First-principles data

1. NbV2 [Fd-3m]: revTPSS enthalpy of formation -0.04 eV/atom
2. antiperovskite tetrairon mononitride (100): r2SCAN surface energy 1.90 J/m^2
3. BaGa$_{2}$SiS$_{6}$ [No. 1]: r2SCAN hydrostatic charge constant (d$_{h}$) 6.4 pC/N, largest shear component of the piezoelectric tensor d$_{ij}$ 23.6 pC/N, max. thickness-shear k² 4.4 %
4. indium monoarsenide (InAs) [No. 55]: G0W0 with spin-orbit coupling calculated band gap E$_{g}$ 0.34 eV; vs lab value: InAs (F-43m): band gap 0.42 eV (at 2 K, by photoluminescence, on a single crystal)
5. Ga$_{3}$GeO$_{6}$ [No. 8]: r2SCAN net spin moment 0.00 μ_B/atom
6. Be4TeO7 [F-43m], temperature: 300: HSE06 HSE06 lattice thermal conductivity κ$_{lat}$ in the c direction at 300 K from the phonon Boltzmann equation 73.17 W/m·K
7. ZnInNS [No. 160]: HSE06 electron Fermi-surface complexity factor calculated with the HSE06 hybrid functional 0.9, HSE06 conduction-band effective mass in the light-mass direction 0.14 m_0, HSE06 electron effective mass along the heaviest direction 0.14 m_0, HSE06 minimum direct CB1–CB2 splitting near the CBM 1.82 eV, assured HSE06 conduction-band complexity factor 0.9, assured DOS mass m$_{d}$* for electrons from HSE06 0.13 m_0
8. Zr$_{4}$N$_{3}$ (zirconium nitride) [No. 139]: r2SCAN calculated density 6.99 g/cm^3, atomization energy per atom 6.95 eV/atom, density of states at the Fermi energy 0.717 per eV per atom